Calculated properties

| Crystal | Space group | System | Functional | Remark | Result | observed |
|---|---|---|---|---|---|---|
| high quartz (silicon(IV) oxide) | - | +1.5% shear strain between [11-20] and [1-100] | PET-OMAD-S (machine-learned potential) | - | energy relative to the unstrained structure 0.505 meV/atom; shear stress component 0.782 GPa | - |
| Ni4Al2BiSb | Pm | - | r²SCAN | doubtful: it includes the strain energy of another functional's geometry | ΔE_f -0.19 eV/atom | - |
| TiCuAl2 | Imm2 | +4.5% uniaxial strain along [010] | PBE | - | cell parameter a 2.722 angstrom; b 9.268 angstrom; c 4.894 angstrom; density 4.448 g cm⁻³; average nearest-neighbour interatomic distance 2.671 angstrom; smallest first-neighbour distance of copper 2.654 angstrom | - |
| CdHgAsBr | R3m | - | PET-MAD-S 1.6 (machine-learned potential) | - | cell volume per atom 31.5 A^3/atom | - |
| diantimony tritelluride | R-3m | - | rev-vdW-DF2 | - | bulk modulus B 34 GPa | bulk modulus = 36.1 GPa (alpha, rhombohedral, powder, equation of state from earlier experiments) |
| NaCuO | I4/mmm | +3% uniaxial strain along [100], other dimensions held | CHGNet 0.3.0+D3(BJ) (machine-learned potential) | - | energy relative to the unstrained structure 3.000 meV/atom; tension-positive uniaxial stress 2.061 GPa | - |
| Sn3S5Se | P3m1 | -1.5% biaxial strain in the (0001) plane | PET-OMAD-S+D3(BJ) (machine-learned potential) | - | energy relative to the unstrained structure 4.390 meV/atom; ⟨σ_∥⟩ (tension positive) -2.226 GPa | - |
| lanthanum silver oxysulfide | P3m1 | +2.4% uniaxial strain along [1-100] | PBEsol | - | mean strain normal to the load axis -1.065 % | - |
| vanadium(IV) sulfide | - | two-dimensional structure, +3% uniaxial strain in its plane, at right angles to a shortest lattice vector | revPBE | - | DOS within ~0.2 eV of E_F 0.867 states/eV per atom; uniaxial stress (tension positive) 2.330 N/m | - |
| molybdenum monophosphide | P-6m2 | at 10 GPa | PBEsol | - | cell parameter a 3.158 angstrom; c 3.150 angstrom; density 7.750 g cm⁻³; average nearest-neighbour interatomic distance 2.409 angstrom; smallest first-neighbour distance of molybdenum 2.409 angstrom; maximum distance from Mo to its first-shell neighbors 2.409 angstrom | MoP (P-6m2) at ambient pressure: density = 7.34 g/cm³; MoP (hexagonal, P-6m2) at ambient pressure: a = 3.222, c = 3.191 Å |
| Hf3CN2 | C2/m | - | PET-MAD-S 1.6 (machine-learned potential) | - | bulk modulus B 221 GPa | - |
| PbSiC2 | R3m | - | PBEsol | without LO-TO splitting | maximum zone-center phonon frequency (no LO-TO splitting) 807 1/cm | - |
| Mg2GeSiN4 | Pc | -0.75% uniaxial strain along [010] | PBE | - | cell parameter a 5.130 angstrom; b 5.388 angstrom; c 8.344 angstrom; density 3.742 g cm⁻³; average nearest-neighbour interatomic distance 1.852 angstrom; smallest first-neighbour distance of magnesium 2.073 angstrom | - |
| In2GaAlN4 | Cm | +0.75% uniaxial strain along [100] | PBEsol | - | calculated electronic band gap 0.48 eV | - |
| In3Sn | Cmmm | +1.5% biaxial strain in the (010) plane | r²SCAN | doubtful | avg. Fermi velocity v_F 10.39 10⁵ m/s | - |
| SnGeSi2O8 | Pmmm | +1% biaxial strain in the (001) plane | PBEsol | - | maximum distance from Si to its first-shell neighbors 1.933 angstrom; ε_zz (z normal to the (001) plane) -0.296 % | - |
| platinum manganese | Pm-3m | - | PBE | not the ground state | calculated electronic band gap 0.00 eV | MnPt (P4/mmm): band gap = 0 eV (metallic, no gap) |
| MgZnSe2 | R-3m | +2% uniaxial strain along [0001] | PBEsol | - | cell volume per atom 19.9 A^3/atom | - |
| B1 potassium fluoride | - | - | PBEsol | without LO-TO splitting | maximum zone-center phonon frequency (no LO-TO splitting) 184 1/cm | highest zone-centre phonon = 185.8 cm⁻¹ |
| beta-gallium monosulfide | P63/mmc | -2.25% biaxial strain in the (0001) plane, other dimensions held | MACE-MPA-0+D3(BJ) (machine-learned potential) | without LO-TO splitting | maximum zone-center phonon frequency (no LO-TO splitting) 373 1/cm | unstrained GaS (β, P63/mmc): highest zone-centre phonon = 359.9 cm⁻¹ (298 K, A1g mode, Raman) |
| SnMgSiGeN4 | Cm | +2% biaxial strain in the (001) plane | r²SCAN | doubtful | reciprocal of the direction-averaged inverse hole effective mass 0.675 m_e | - |
| MnZn2S3 | I-4m2 | - | MACE-MPA-0 (machine-learned potential) | - | G_H 22.08 GPa; VRH-averaged elastic modulus E 59.52 GPa; highest Gamma-point phonon wavenumber of the calculated cell 308.8 1/cm; VRH Poisson's ratio 0.348; longitudinal acoustic velocity (polycrystalline average) 5.014 km s⁻¹; polycrystalline shear wave velocity 2.423 km s⁻¹ | - |
| VNbCB | R3m | +2% uniaxial strain along [0001] | PBE | - | cell parameter a 3.094 angstrom; c 15.50 angstrom; density 6.465 g cm⁻³; average nearest-neighbour interatomic distance 2.168 angstrom; smallest first-neighbour distance of carbon 2.137 angstrom; maximum distance from C to its first-shell neighbors 2.220 angstrom | - |
| AuSbSe2 | R3m | - | MACE-MPA-0 (machine-learned potential) | - | bulk modulus B 15 GPa | - |
| CoPdNiSi6 | Imm2 | +1.6% uniaxial strain along [010], other dimensions held | r²SCAN | - | average nearest-neighbour interatomic distance 2.338 angstrom; smallest first-neighbour distance of nickel 2.343 angstrom; maximum distance from Ni to its first-shell neighbors 2.366 angstrom | - |
| BAs | P63/mmc | +1.5% biaxial strain in the (0001) plane | r²SCAN+rVV10 | without LO-TO splitting | maximum zone-center phonon frequency (no LO-TO splitting) 791 1/cm | unstrained BAs (zinc blende, F-43m): highest zone-centre phonon = 697.7 cm⁻¹ (single crystal, Raman spectroscopy) |
| MnFeNi | P3m1 | +5.4% shear strain between [0001] and [1-100] | PBEsol | - | DOS within ~0.2 eV of E_F 1.272 states/eV per atom; avg. Fermi velocity v_F 2.812 10⁵ m/s; energy relative to the unstrained structure 11.63 meV/atom; shear stress component 6.897 GPa | - |
| Pb2ZrTiO6 | Pmm2 | - | PBE | - | cell parameter a 4.024 angstrom; b 7.968 angstrom; c 4.490 angstrom; density 7.492 g cm⁻³; average nearest-neighbour interatomic distance 2.039 angstrom | - |
| gallium bismide | P63/mmc | - | LDA | - | bulk modulus B 59 GPa | - |
| Sn2Cd4Se3Te3 | P3m1 | - | PBEsol | - | ΔE_f -0.30 eV/atom | - |
| SnSi3O8 | C2/m | - | WC | - | cell volume per atom 9.0 A^3/atom | - |
| Pt4GeSi3 | Pm | +0.5% uniaxial strain along [010] | PBE | - | DOS within ~0.2 eV of E_F 0.245 states/eV per atom; energy relative to the unstrained structure 0.157 meV/atom; tension-positive uniaxial stress 0.610 GPa | - |